Simulation summary

HfSiO4 (space group I41/amd) by HSE → computed widest band gap in the vicinity of the Fermi level 7.226 eV, computed occupied-unoccupied gap 7.226 eV [experiment: HfSiO4 (amorphous): band gap 6.0 eV]
Al4TiGeO10 (space group Amm2, orthorhombic), O-site Se (SeO) (next to 2 Al and 1 Ti), 1 in 30 by HSE → computed widest band gap in the vicinity of the Fermi level 3.401 eV, computed occupied-unoccupied gap 3.401 eV
GaAl4As2Sb3 (space group I-4m2, tetragonal) by HSE → computed widest band gap in the vicinity of the Fermi level 1.596 eV, computed occupied-unoccupied gap 1.596 eV
sillimanite (Al2SiO5) (space group Pnma), H substituting for O (next to 1 Al and 1 Si), 1 in 20 by GGA-PBEsol → computed widest band gap in the vicinity of the Fermi level 4.194 eV, computed occupied-unoccupied gap 0.492 eV [experiment: undoped Al2SiO5 (Pnma): band gap 9.1 eV (single crystal, XPS valence edge plus core-level electron energy loss onset)]
InGaAl2P4 (space group R3m, rhombohedral), neutral Ga monovacancy (VGa), 32-atom cell by PBE0 (remark: doubtful: the moment doesn't fit the electron count, so bands are partly filled on this k-mesh) → computed widest band gap in the vicinity of the Fermi level 0.970 eV, computed occupied-unoccupied gap 0.000 eV, total spin magnetic moment of the cell 1.5 μB, max. atomic spin moment ms 0.316 μB
In3GaAs3Sb (space group P1), neutral As interstitial, 32-atom cell by HSE → computed widest band gap in the vicinity of the Fermi level 0.214 eV, computed occupied-unoccupied gap 0.214 eV, total spin magnetic moment of the cell 1 μB, max. atomic spin moment ms 0.201 μB
Ti2Fe2Rh2GaAl (space group P-4m2, tetragonal) by HISS → computed widest band gap in the vicinity of the Fermi level 1.598 eV, computed occupied-unoccupied gap 1.598 eV
NbSe2I2, sheet by r²SCAN → computed widest band gap in the vicinity of the Fermi level 1.373 eV, computed occupied-unoccupied gap 1.373 eV
Y6IrO12 (space group R-3), neutral O vacancy (next to 4 Y), 38-atom cell by HSE → computed widest band gap in the vicinity of the Fermi level 1.712 eV, computed occupied-unoccupied gap 1.712 eV, total spin magnetic moment of the cell 4 μB, max. atomic spin moment ms 1.081 μB
WMo3Se4Te4 (space group Pmm2, orthorhombic) by HSE → computed widest band gap in the vicinity of the Fermi level 1.216 eV, computed occupied-unoccupied gap 1.216 eV
Pb5CdSe3Te3 (space group P1, triclinic), neutral Pb monovacancy (VPb) (next to 5 Se and 1 Te), 24-atom cell by GGA-PBEsol → computed widest band gap in the vicinity of the Fermi level 0.821 eV, computed occupied-unoccupied gap 0.000 eV
KRhTe2 (space group R3m), Sn substituting for Rh, 1 in 7 by HISS → computed widest band gap in the vicinity of the Fermi level 0.534 eV, computed occupied-unoccupied gap 0.301 eV, total spin magnetic moment of the cell 1 μB, max. atomic spin moment ms 0.138 μB
SrP2 (space group P21/c) by GGA-PBEsol → computed widest band gap in the vicinity of the Fermi level 0.570 eV, computed occupied-unoccupied gap 0.570 eV [experiment: band gap 1.3 eV (UV-vis spectroscopy)]
Mo2Se3Te (space group Imm2, orthorhombic) by rev-vdW-DF2 → computed widest band gap in the vicinity of the Fermi level 0.792 eV, computed occupied-unoccupied gap 0.792 eV [experiment: Mo2Se3Te (alloy, P63/mmc): optical gap 1.42 eV (1 layer, photoluminescence peak)]
Cd2Zn2Se3Te (space group Pm, monoclinic), neutral native Te interstitial (Te_{i}), 32-atom cell by optB88-vdW → computed widest band gap in the vicinity of the Fermi level 0.562 eV, computed occupied-unoccupied gap 0.562 eV
RbBS3 (space group P21/c, monoclinic), Rb-site Ba (BaRb), 1 in 8 by HSE → computed widest band gap in the vicinity of the Fermi level 1.733 eV, computed occupied-unoccupied gap 1.733 eV, total spin magnetic moment of the cell 1 μB, max. atomic spin moment ms 0.272 μB